Calculated properties

formula & space group & system & method & volume [Å³ per atom] & measured \\
\hline
vacancy-ordered double perovskite rubidium hexabromostannate & - & - & r2SCAN & 34.6 & - \\
Fe4Co & Fmmm & +2% uniaxial strain along [010] & PBE & 11.6 & - \\
MgZn2Te3 & P3m1 & - & PBEsol & 29.7 & - \\
ZrWSi2 & P-6m2 & - & LDA & 16.7 & - \\
GeSi15 & Amm2 & - & Tersoff (force field) & 20.2 & - \\
Na2NbOsO6 & R-3 & - & PBEsol & 11.6 & - \\
Na3SbSeS3 & R3m & -2.25% biaxial strain in the (0001) plane & r2SCAN & 23.4 & - \\
BaTiO3 & Amm2 & +1.5% uniaxial strain along [010] & PBE & 13.6 & unstrained BaTiO3 (Amm2): volume = 12.85 Å³/atom (diffraction) \\
Na2ZnBr4 & Pnma & -1.5% biaxial strain in the (001) plane & r2SCAN & 28.9 & unstrained Na2ZnBr4 (Pnma): volume = 29.81 Å³/atom (diffraction) \\
Ba2TiSnO6 & P4/mmm & - & rigid-ion Morse (force field) & 13.4 & - \\
Ge2SbGaTe5 & P3m1 & -1% biaxial strain in the (0001) plane & rev-vdW-DF2 & 28.1 & - \\
delafossite copper indium oxide & R-3m & +2.25% biaxial strain in the (11-20) plane & PBEsol & 13.9 & unstrained CuInO2 (R-3m): volume = 13.60 Å³/atom (diffraction) \\